Computed values

Q: What does GW (G₀W₀@r2SCAN) give for corundum-type In2O3 in R-3c?
A: The theoretical band gap is 2.50 eV.
As measured, it has an optical gap of 3.7 eV (corundum (α)).

Q: What does DFT-HSE06 give for BiScO₃ (100) in Pnma (11.7 Å thick layer)?
A: The theoretical band gap is 3.37 eV.

Task: estimate the DFT-HSE06 result for BiAlO3 in Pcca.
Answer: theoretical band gap 3.54 eV

Q: What does optPBE-vdW give for HgAu₂SiSSe₃ in Cm?
A: The theoretical band gap is 0.48 eV.

Q: What does DFT-PBEsol give for PdNiRh₈Ti₆ in I4/mmm?
A: The theoretical band gap is 0.00 eV.

Task: estimate the DFT-HSE06 result for Bi₂BaO₆ in P-31m.
Answer: theoretical band gap 2.96 eV
When it is measured, the optical gap is 2.6 eV (diffuse reflectance).

Q: What does DFT-HSE06 give for a thin (001)-oriented layer of AuNi (slab thickness of about 14 Å)?
A: The theoretical band gap is 0.00 eV.

Task: estimate the DFT (LDA) result for the (001) surface of LaSe2 in P21/c (16.8 Å film).
Answer: theoretical band gap 0.78 eV
Experimentally, LaSe2 (P21/c) has a band gap of 1.06 eV (film, optical transmission).

Task: estimate the DFT-HSE06 result for Sc₅Sb₄S (001) in I4/mmm (14.2 Å thick layer).
Answer: theoretical band gap 0.00 eV

Task: estimate the GW (G₀W₀@r2SCAN) result for a 2D form of InSbSeTe₂ in R-3m (1L nanosheet).
Answer: theoretical band gap 1.12 eV

Task: estimate the HSEsol result for Rh₂YB₂C (100) in I4/mmm (9.4 Å thick layer).
Answer: theoretical band gap 0.00 eV

Task: estimate the DFT-HSE06 result for AlAgPtY₃Mg₃ in P-6.
Answer: theoretical band gap 0.00 eV